DFT results

CaCoOS (Cmc21), +3% shear strain between [010] and [100]
functional: vdW-DF-cx
largest spin moment on one atom: 2.089 μB
experiment: unstrained CaCoOS (P63mc): ordered moment = 2.72 μB (for Co, 8 K, neutron powder diffraction)

K2SrSiO4 (I-42m)
functional: MGGAC
remark: doubtful
hole mass (harmonic mean over directions): 3.044 m_e

tetragonal SrAg₄ (I4/mmm, no. 139)
functional: HSE
formation energy: -0.12 eV/atom

Ag3HF2 (P-3m1), on the lattice of Na3HF2
functional: rev-vdW-DF2
density of states within about 0.2 eV of the Fermi level: 0.098 states/eV per atom

Cs2ZrI6 (Fm-3m)
functional: PET-OMAD-S (machine-learned potential)
volume: 42.3 Å³/atom

NbRu5Al4 (P4/mmm)
functional: PET-MAD-S 1.6 (machine-learned potential)
lowest optical phonon at the zone centre (negative if imaginary): 73.68 cm⁻¹

trigonal K₂CoO₂F (P3̄m1, no. 164)
functional: PET-OMat-S (machine-learned potential)
bulk modulus: 62 GPa

orthorhombic ordered K₀.₅Rb₁.₅PdH₂ (Amm2, no. 38), uniaxial [010] strain of -2.4%
functional: MACE-MPA-0 (machine-learned potential)
lowest optical phonon at the zone centre (negative if imaginary): 42.05 cm⁻¹

CsNa2CuO2 (I4/mmm)
functional: HSE
calculated smallest direct gap: 3.830 eV

GaAl3PAs3 (Amm2), -3% biaxial strain in the (001) plane
functional: M05-2X
calculated smallest direct gap: 4.146 eV

tetragonal Ba₂MgTe₂Cl₂ (I4/mmm, no. 139)
functional: r2SCAN+rVV10+SOC
formation energy: -1.98 eV/atom

Ag2CdGeSe3Te (Cm)
functional: HSEsol
calculated band gap: 0.66 eV

orthorhombic strontium zirconate (Pnma, no. 62), +2% equibiaxial strain in (001), other strain components zero
functional: rigid-ion Morse (force field)
energy relative to the unstrained cell: 12.49 meV/atom
mean in-plane stress, positive in tension: 6.803 GPa

monoclinic TiO₂ (titanium dioxide) (C2/m, no. 12)
functional: MN15-L
calculated smallest direct gap: 3.712 eV
experiment: TiO2 (anatase, I41/amd): smallest direct gap = 3.5 eV

ZrNbSb (I4/mmm)
functional: GGA-PBEsol
formation energy: -0.58 eV/atom

W2Mo2Si7Ge (I4mm)
functional: AM05
formation energy: -0.52 eV/atom

Zn3Al2S5Se (R3), -1.5% biaxial strain in the (0001) plane, other dimensions held
functional: HSE
calculated band gap: 3.59 eV

MgY2O4 (Cmce)
functional: GGA-PBEsol
mean electron effective mass: 1.10 m_e

monoclinic SnPbGe₃Si₃ (Pm, no. 6), +2% equibiaxial strain in (001), other strain components zero
functional: r²SCAN
lowest optical phonon at the zone centre (negative if imaginary): 46.25 cm⁻¹

trigonal KAgZrF₆ (P312, no. 149), at a pressure of 5 GPa
functional: HSE
volume: 16.1 Å³/atom

Ca4LaYN4 (P2/m)
functional: HSE
calculated band gap: 0.00 eV

monoclinic ordered SnCdSe₁.₅Te₀.₅ (Pm, no. 6)
functional: AM05
volume: 31.9 Å³/atom

tetragonal ordered NaCaP₀.₅As₀.₅ (P4mm, no. 99)
functional: r²SCAN
volume: 29.2 Å³/atom

hexagonal Ni₂GaZn (P6₃/mmc, no. 194)
functional: MACE-MPA-0 (machine-learned potential)
formation energy: -0.25 eV/atom